Computed values

Compound, Space group, System, Theory, Remark, Result, measured
SnBrI, -, free-standing 2D crystal, DFT (r2SCAN), doubtful, ionization potential (IP) 6.5 eV, -
InScSe3, P63/mmc, -, MACE-MPA-0 (machine-learned potential), without LO-TO splitting, ω_max(Γ) 287 cm^-1, -
W3MoO12, Pmm2, +0.75% isotropic strain within the (001) plane, DFT-PBE, -, E_strain 1.878 meV per atom; mean biaxial stress (tension positive) 3.046 GPa, -
hcp Rh, P63/mmc, -, DFT-PBEsol, -, DOS near EF (about ±0.2 eV) 1.728 states/eV per atom; mean magnitude of the group velocity on the Fermi surface 3.913 10⁵ m/s, -
ScGaN2, R-3m, -0.5% biaxial strain in the (0001) plane, PET-MAD-S 1.6 (machine-learned potential), -, volume 10 A^3/atom, -
β-silver tetraiodomercurate(II), -, -1.2% isotropic strain within the (001) plane, GFN1-xTB (tight binding), -, E_strain 0.796 meV per atom; mean biaxial stress (tension positive) -0.292 GPa, -
CdHgTe2, P-4m2, +1% isotropic strain within the (100) plane, DFT-PBEsol, -, E_strain 1.161 meV per atom; mean biaxial stress (tension positive) 0.628 GPa, -
Y3Si6N11, P4bm, -1.5% isotropic strain within the (001) plane, HSE06@PBE, -, theoretical direct band gap 4.473 eV, -
Ga2NAs, R3m, -, DFT-PBE, -, volume 18 A^3/atom, -
BaZn2PAs, P3m1, -, HSE06@PBE, -, theoretical energy gap 1.1 eV, -
CdInAlO4, R3m, -2% strain applied along the [11-20] axis, DFT-PBEsol, -, volume 12 A^3/atom, -
YRu2Si2, I4/mmm, -, DFT (r2SCAN), -, DOS near EF (about ±0.2 eV) 0.463 states/eV per atom, -
ZrPtS2Se2, -, "free-standing 2D crystal, uniaxial Δa/a0 = +4.5% at fixed transverse dimensions, with a the shortest lattice vector", HSE06@PBE, doubtful, ionization potential (IP) 6.3 eV, -
Hf2NiGa8, P4/mmm, -, DFT-PBE, -, a-axis lattice constant 4.146 Å; c-axis lattice parameter 10.72 Å, -
cobalt monoaluminide, P63/mmc, -, DFT (LDA), -, theoretical energy gap 0.0 eV, "CoAl (Pm-3m): band gap 0 eV (metallic, no gap)"
In2TeO, R-3m, -, DFT-PBE, -, DOS near EF (about ±0.2 eV) 0.357 states/eV per atom; mean magnitude of the group velocity on the Fermi surface 4.897 10⁵ m/s, -
IrPt3GeSi3, Pm, -, SevenNet-0 (machine-learned potential), -, compression modulus 153 GPa, -
indium monoantimonide-I, -, -, DFT-PBE, -, compression modulus 37 GPa, bulk modulus 47 GPa (zincblende)
NbN, Fm-3m, -, DFT-PBEsol, -, compression modulus 336 GPa, "bulk modulus 292 GPa (single crystal, from measured single-crystal elastic constants)"
rosiaite (lead metaantimonate), -, external pressure of 1.5 GPa, revPBE, -, volume 15 A^3/atom, PbSb2O6 (P-31m) at ambient pressure: volume 14.49 Å³/atom (diffraction)
Ti6Co3Al7, Pmm2, +1.2% [100]/[010] shear strain, EAM (force field), -, E_strain 0.403 meV per atom; shearing stress 0.674 GPa, -
Mg3NH3, Pm-3m, -, DFT-PBEsol, -, direction-averaged hole mass mh (harmonic mean) 1.317 m₀; Voigt–Reuss–Hill shear modulus 72.67 GPa; E_VRH 169.9 GPa; second-order elastic constant C11 178.9 GPa; second-order elastic constant C12 38.91 GPa, -
CdZn2Te3, Imm2, -, MACE-MPA-0 (machine-learned potential), without LO-TO splitting, ω_max(Γ) 164 cm^-1, -
yttrium(III) oxide, R-3c, -, DFT (r2SCAN), -, theoretical direct band gap 5.143 eV, "Y2O3 (cubic, Ia-3): band gap 5.6 eV"
CuSnAl4O8, C2/m, -, DFT-PBEsol, -, mean distance d_avg of the 6 nearest atoms from the Cu site 2.175 Å, -
V4Co7Ge6, Im-3m, -, DFT-PBE, -, magnetization M 0.3 Bohr magnetons per atom, -
MoRe3S4Te4, R3m, -1.5% biaxial strain in the (0001) plane, SevenNet-l3i5 (machine-learned potential), -, volume 22 A^3/atom, -
nickel diiodide, C2/m, -1.6% strain applied along the [100] axis, rVV10, -, magnetization M 0.0 Bohr magnetons per atom, -
Mg5ZnSSe5, Pm, -, PET-OMat-S (machine-learned potential), -, Voigt–Reuss–Hill shear modulus 17.21 GPa; E_VRH 46.01 GPa; polycrystalline Poisson's ratio ν (Hill average) 0.337; longitudinal wave speed cL in a polycrystal 4.605 km s⁻¹; transverse acoustic velocity vT in polycrystalline form 2.283 km s⁻¹; Debye temperature from elastic wave velocities 258.4 K, -
Sn2Pt2S7Se, Cm, +3% strain applied along the [100] axis, SevenNet-l3i5+D3(BJ) (machine-learned potential), -, E_strain 1.510 meV per atom; applied uniaxial stress (σ > 0 for tension) 0.740 GPa, -
Ba2LiGaO4, P4/mmm, -, SevenNet-0 (machine-learned potential), without LO-TO splitting, ω_max(Γ) 821 cm^-1, -
PtPdNi2Si4, Pm, -, DFT-PBE, -, a-axis lattice constant 5.418 Å; b-axis length 3.462 Å; c-axis lattice parameter 5.884 Å; mass per unit volume 7.992 g/cm^3; average nearest-neighbor distance ⟨dNN⟩ 2.362 Å; angle β between the conventional lattice vectors a and c 90.05 °, -